Computed values

## CuCAsS [R3m]
r2SCAN meta-GGA results
remark: doubtful: the gap is so narrow that the bands may be inverted
electron effective mass: 0.69 mₑ

## Rb2MnFeC6N6 [Fm-3m], +0.5% uniaxial strain along [111]
r2SCAN meta-GGA results
theoretical VBM–CBM gap: 0.00 eV

## ordered Sc$_{0.2}$Al$_{0.8}$N [No. 44]
DFT (PBEsol) results
static dielectric constant: 9.7
experiment: Sc0.2Al0.8N (alloy, P63mc): static permittivity 14.7 (film, along c, capacitance-voltage at 500 kHz)

## Ga$_3$PAs$_2$ [No. 12], ordered, space group C2/m, 50% unlike pairs
BEEF-vdW results
near-Fermi-level density of states (DOS, window half-width ≈ 0.4 eV): 0.490 states/eV per atom
ΔE relative to the C2/m ordered structure (56% unlike pairs): -4.811 meV atom⁻¹

## Ga2AlAs3 [Cmc21], -0.5% uniaxial strain along [100]
MACE-MPA-0+D3(BJ) (machine-learned potential) results
strain energy: 0.165 meV atom⁻¹
tension-positive uniaxial stress: -0.468 GPa

## LaIrSbO6 [P312], -3% biaxial strain in the (0001) plane
DFT (PBEsol) results
near-Fermi-level density of states (DOS, window half-width ≈ 0.2 eV): 0.570 states/eV per atom
spin polarization near the Fermi level: -79.88 %
largest single-site spin moment (m$_{max}$): 0.617 μ_B
strain energy: 19.74 meV atom⁻¹
direction-averaged in-plane stress σ$_{ip}$ (positive for tension): -7.411 GPa

## ordered Sn$_{0.125}$Si$_{0.875}$ [No. 166]
PET-OMat-S (machine-learned potential) results
enthalpy of formation: 0.07 eV/atom

## LuVO$_3$ perovskite, at 10 gigapascals
DFT (PBEsol) results
volume: 10.2 Å³/atom

## C$_6$H$_{14}$CuN$_4$O$_{12}$ [No. 2]
rVV10 results
net magnetic moment μ: 0.03 μB/atom

## B20 PtAl [No. 198], +1.5% strain applied along the [110] axis
vdW-DF3-opt1 results
near-Fermi-level density of states (DOS, window half-width ≈ 0.2 eV): 0.214 states/eV per atom

## antifluorite potassium hexabromoiridate
DFT (PBEsol) results
remark: without LO-TO splitting
highest phonon wavenumber at q = 0 (without LO–TO splitting): 234 cm^-1
experiment: highest zone-centre phonon 233 cm⁻¹ (295 K, infrared spectroscopy)

## Mn$_5$CuGa$_4$ [No. 123]
DFT (PBEsol) results
near-Fermi-level density of states (DOS, window half-width ≈ 0.2 eV): 0.795 states/eV per atom
spin polarization near the Fermi level: -52.56 %
largest single-site spin moment (m$_{max}$): 2.602 μ_B

## Ni$_8$PdAuSn$_2$ [No. 2], at 7.5 gigapascals
r2SCAN meta-GGA results
cell length a: 4.465 Å
cell parameter along the b axis: 5.914 Å
lattice parameter c: 6.435 Å
ρ: 11.25 g/cc
average nearest-neighbor distance ⟨d$_{NN}$⟩: 2.533 Å
smallest first-neighbour distance of gold: 2.561 Å

## BeCaO$_2$ [No. 122]
DFT (PBEsol) results
enthalpy of formation: -2.78 eV/atom

## HfO$_2$ (hafnium dioxide) [No. 60], -0.75% strain applied along the [001] axis
MS-PBEl results
remark: doubtful
direction-averaged hole mass m$_h$ (harmonic mean): 3.055 mₑ

## Nb$_3$Pt$_2$ [No. 139]
AM05 results
near-Fermi-level density of states (DOS, window half-width ≈ 0.2 eV): 0.802 states/eV per atom

## ZrRhGa [No. 62]
r2SCAN+SOC results
volume: 17.0 Å³/atom

## InSc$_2$Al$_4$N$_7$ [No. 160], (0001) plane strained biaxially by +2%, remaining dimensions unchanged
HSE06 hybrid DFT results
theoretical VBM–CBM gap: 2.64 eV

## InGeSb [No. 160]
r2SCAN meta-GGA results
enthalpy of formation: 0.13 eV/atom

## B2AsSb [Aem2]
r2SCAN meta-GGA results
enthalpy of formation: 0.15 eV/atom

## LaY$_2$RhPd$_2$In$_3$ [No. 38]
r2SCAN meta-GGA results
volume: 22.4 Å³/atom

## LiAgAl2Se4 [I-4]
TASK results
theoretical direct band gap: 3.800 eV

## HfTaSnSe$_6$ [No. 156]
r2SCAN+D3(BJ) results
cell length a: 3.690 Å
lattice parameter c: 18.66 Å
ρ: 7.186 g/cc
average nearest-neighbor distance ⟨d$_{NN}$⟩: 2.653 Å

## CsTmS$_2$ [No. 194]
MACE-MPA-0 (machine-learned potential) results
G$_{VRH}$: 27.02 GPa
aggregate Young's modulus Y (VRH): 67.43 GPa
elastic constant C$_{11}$: 81.19 GPa
elastic constant C$_{12}$: 25.09 GPa
elastic constant C$_{13}$: 24.86 GPa
elastic constant C$_{33}$: 89.22 GPa